Calculated properties

crystal & space group & case & functional & remark & CBM depth below vacuum [eV] & experiment \\
\hline
Na2Be2O3 & P21/c & (001) surface, 12.3 Å film & r²SCAN+D3(BJ) & - & 1.2 & - \\
alpha-tin monoxide & - & sheet, 4 layers thick & r²SCAN+D3(BJ) & - & 3.9 & SnO (P4/nmm): electron affinity = 3.8 eV (printed film about 4 nm thick, UPS) \\
HfTiO4 & I-4m2 & (100) surface, 9.7 Å film & DFT-PBEsol & - & 4.1 & - \\
stishovite (silica) & - & (001) facet, slab thickness = 5.4 Å & DFT-PBEsol & - & 3.8 & SiO2 (phase not stated): electron affinity = 0.9 eV \\
lithium thioindate & - & (11-20) film, approximately 8 Å thick, indexed in the unit cell of the ordered structure & PBE+D3(BJ) & - & 3.9 & - \\
Cd2PI & R3m & (11-20) surface, 6.5 Å film & DFT (LDA) & - & 4.1 & - \\
α-alane (aluminum hydride) & - & (11-20) facet, slab thickness = 6.7 Å & HSE06@PBE & - & 3.9 & - \\
(001)-oriented tetragonal magnesium hydride surface & - & slab thickness = 18.0 Å & r²SCAN+D4 & - & 1.7 & - \\
InBi2SbTe6 & - & neutral tellurium vacancy (next to 1 Bi and 2 Sb) in a sheet, 20 atoms per supercell & LAK & doubtful & 4.2 & - \\
zircon (ZrSiO4) & - & (110) facet, slab thickness = 7.0 Å & HSE06@PBE & - & 2.7 & - \\
(110)-oriented alpha-tin surface & Fd-3m & film thickness: 9.5 Å, termination: H & DFT (LDA) & - & 4.1 & - \\
(110)-oriented gallium arsenide surface & - & slab thickness = 12.1 Å & DFT-PBEsol & - & 4.1 & electron affinity = 4.07 eV (single crystal, (110) face, photoelectric threshold minus gap) \\
(11-20)-oriented wurtzite cadmium oxide surface & - & slab thickness = 7.3 Å & PBE+D3 & - & 5.2 & - \\
(0001)-oriented Mg2YbSb2 surface & P-3m1 & slab thickness = 22.2 Å & r²SCAN+D3(BJ) & 4f levels left out & 2.6 & - \\
(11-20)-oriented ZnMgO2 surface & R3m & slab thickness = 4.9 Å & PBE0@PBE & - & 2.8 & - \\
(0001)-oriented alpha-gallium oxide surface & - & slab thickness = 4.5 Å & r²SCAN+D3(BJ) & - & 3.4 & Ga2O3 (β): electron affinity = 4 eV (bulk) \\
scheelite-type RbTcO4 & I41/a & (001) surface, 9.8 Å film & DFT-PBE & - & 3.8 & - \\
SnHfS4 & - & (110) film, roughly 8 Å in thickness, corresponding to a {100} face of the cubic parent & DFT (LDA) & - & 5.5 & - \\
(001)-oriented Al2Ga2GeO8 surface & C2/m & slab thickness = 15.2 Å & DFT-PBEsol & - & 5.3 & - \\
Nb2AsP & Imm2 & (010) surface, 3.4 Å film & DFT-PBE & - & 4.8 & - \\
(11-20)-oriented scandium aluminate surface & R3c & slab thickness = 7.7 Å & r²SCAN0 & - & 1.8 & - \\
ZrHfSSe3 & Pm & sheet, 1L & HSE06@PBE & - & 4.7 & - \\
Si2AsP & - & sheet & revPBE & doubtful & 3.7 & - \\
(10-10)-oriented wurtzite indium phosphide surface & - & slab thickness = 14.5 Å & HSE06@PBE & - & 4.1 & InP (F-43m): electron affinity = 4.38 eV (p-type) \\
(11-20)-oriented lanthanum yttrium oxide surface & P3m1 & slab thickness = 3.8 Å & HSE06@PBE & - & 1.2 & - \\
InGaNSb & P3m1 & (11-20) surface, 3.9 Å film & DFT-PBEsol & - & 3.6 & - \\
MgSiSb2 & Pna21 & (010) surface, 13.5 Å film & HSE06@PBE & - & 3.9 & - \\
CaKCO3F & - & (11-20) film, t ≈ 8 Å, outermost O atoms replaced with S & DFT-HSE06 & - & 1.9 & - \\
SnSSe & C2/m & sheet, 2 layers & PBE+D3(BJ) & - & 5.3 & - \\
Mo2S3Te & Cm & sheet, 1L & PBE+D3(BJ) & doubtful & 4.5 & - \\
(11-20)-oriented w-boron nitride surface & - & slab thickness = 12.7 Å & TPSS & - & 2.5 & BN (cubic, F-43m): electron affinity = -0.3 eV \\
orthorhombic germanium monosulfide & - & sheet, 2 layers thick & DFT-r2SCAN & - & 3.4 & GeS (Pnma): electron affinity = 4.11 eV (photoemission ionisation energy minus band gap) \\